According to PET-OMat-S (machine-learned potential), FePtNi (space group P3m1) has a lowest ω_opt(Γ) (< 0 if imaginary) of 85.28 cm-1.
According to r2SCAN, CaMnF₄ (space group I4/mcm) (biaxial ε_∥ = -1.2%, (001) plane) has a maximum site-projected spin moment of 4.223 Bohr magnetons.
According to HSE06@PBE, Sn4Ge4Se7Te (space group Pm) (+2% uniaxial strain along [100]) has a theoretical VBM–CBM gap of 1.09 eV.
According to PET-OMat-S (machine-learned potential), Ta2Mo2GeSi7 (space group Imm2) has a Hill shear modulus of 140.2 GPa, a Hill Young's modulus E_H of 334.6 GPa, a VRH Poisson's ratio of 0.194, a polycrystalline longitudinal elastic wave velocity v_l of 6.825 km s⁻¹, a polycrystalline shear wave velocity of 4.206 km s⁻¹ and a Debye temperature Θ_D from the average sound velocity of 568.2 K.
According to SevenNet-0 (machine-learned potential), BaPbSn₂O₆ (space group Pmm2) has an atomic volume of 14.5 Å³ per atom.
According to PBE, Li₄Au₃Cu₃Ge₂ (space group Cm) has a ΔE_f of -0.25 eV per atom.
According to LDA, 1T-titanium(IV) selenide (under 2 GPa) has an atomic volume of 19.1 Å³ per atom. In the lab, TiSe2 (P-3m1) at ambient pressure shows a volume of 21.60 Å³/atom (diffraction).
According to PBEsol, rhombohedral perovskite potassium metaniobate has a C33 of 239.7 GPa, a C44 of 37.04 GPa, a VRH Poisson's ratio of 0.337, a polycrystalline longitudinal elastic wave velocity v_l of 6.532 km s⁻¹, a polycrystalline shear wave velocity of 3.238 km s⁻¹ and a Debye temperature Θ_D from the average sound velocity of 462.1 K.
At the r2SCAN level, CsFeZn3F9 (space group P-6c2) shows a maximum site-projected spin moment of 3.710 Bohr magnetons.
According to PBE+D3(BJ), CaCdCl₄ (space group C2/m) has a Hill shear modulus of 10.03 GPa and a Hill Young's modulus E_H of 25.87 GPa.
According to HSE06, a 2D sheet of GeSb₂Se₂Te₂ (remark: doubtful: the k-points may have missed a band edge, or a crossing of bands) has an IP of 5.28 eV.
At the HSE06 level, SnGe₂Se₃ (space group Immm) (remark: doubtful: the step to a band edge, which was taken from another method's bands, may not hold here) shows a theoretical VBM–CBM gap of 0.00 eV.
According to PBE+U, Cs₂MgMnF₆ (space group R3m) has a net spin moment of 0.00 μB/atom.
At the PBE+D3(BJ) level, Al₃PAs₂ (space group P3m1) (biaxial ε_∥ = +1%, (0001) plane) shows an E(ε) − E(0) of 2.331 meV per atom and a half-trace of the in-plane stress tensor (compression negative) of 1.670 GPa.
At the revTPSS level, Ra₂SrP₂O₈ (space group R3̄m) (remark: doubtful: it includes the strain energy of another functional's geometry) shows a ΔE_f of -2.86 eV per atom.
According to revTPSS, hcp elemental ruthenium (space group P6₃/mmc) has a DOS near E_F (about ±0.2 eV) of 0.776 states/eV per atom and a mean Fermi speed of 6.919 10⁵ m/s.